Compound; Symmetry; System; Theory; Remark; Result; experimental value
alpha-AlNaO2; -; -; r2SCAN, at 300 K with vibrations; -; phonon-corrected volume V at 300 K from the r2SCAN meta-GGA 9.54 Å³/atom; -
hexagonal La2O3; -; -; r²SCAN; -; volume per atom 16.4 Å³/atom; La2O3 (Ia-3): volume = 18.62 Å³/atom (diffraction)
CoRu3Y2(01-12) slab; R-3m; -; r²SCAN; -; electron work function 3.42 eV; -
CrFO; Pmn21; -; derived from the RPA on the spins' coupling (on r2SCAN+U's orbitals); -; EFM − E_AFM for the lowest antiparallel configuration (RPA) 10 meV per magnetic atom; -
HfN6Zr5; C2/m; -; r²SCAN; -; "calculated density 8.30 g/cm^3; energy relative to competing phases 27 meV per atom; E_coh 7.23 eV atom⁻¹; electronic DOS g(EF) 0.31 per eV per atom"; -
CaNi3Zn2(11-21) slab; P6/mmm; spin-restricted; r²SCAN; -; electron work function 3.94 eV; -
O20Sb12Ti(110) slab; I23; -; r²SCAN; -; surface energy per unit area 0.38 J/m^2; -
CrB-type BTa; -; -; r²SCAN; -; "calculated density 14.18 g/cm^3; energy relative to competing phases -69 meV per atom; E_coh 7.96 eV atom⁻¹; electronic DOS g(EF) 0.20 per eV per atom"; density = 14.29 g/cm³ (orthorhombic, X-ray density)
Co4MgSc5(01-15) slab; R-3m; -; r²SCAN; -; electron work function 3.01 eV; -
Rb2Mg3H8; R-3m; -; r²SCAN; -; "mean reaction energy for full H2 release 1.04 eV per molecule; theoretical weight loss on complete H2 release 3.20 %"; -
Ag2HgGeTeSe3; Cm; -; HSE06; -; "theoretical minimum direct band gap 0.36 eV; theoretical band gap including spin-orbit coupling 0.28 eV"; -
ε-OTi; -; -; r2SCAN, quasi-harmonic to first order; -; "r2SCAN-calculated average linear thermal expansivity at T = 300 K 6.7 ×10⁻⁶ K⁻¹; r²SCAN mean coefficient of linear thermal expansion (CLTE) between 300 and 1000 K 8.5 ×10⁻⁶ K⁻¹; r2SCAN-calculated mean Grüneisen constant at 300 K 1.53; r2SCAN thermal pressure coefficient at 300 K 4.57 MPa/K"; OTi (cubic NaCl type, Fm-3m): linear thermal expansion coefficient = 7.6 10⁻⁶/K
Al3CrO6; R3; -; r²SCAN; the magnetic order is undecided; net spin moment 0.30 μB per atom; -
dimorphite (As4S3); -; -; r2SCAN+D4; -; net spin moment 0.00 μB per atom; -
BeH5Na3(101) slab; I4/mcm; -; r²SCAN; -; surface energy per unit area 0.43 J/m^2; -
H11N2O8PS; P21; -; r2SCAN+rVV10; -; "shear modulus 11 GPa; Young's modulus (Y) 29 GPa"; -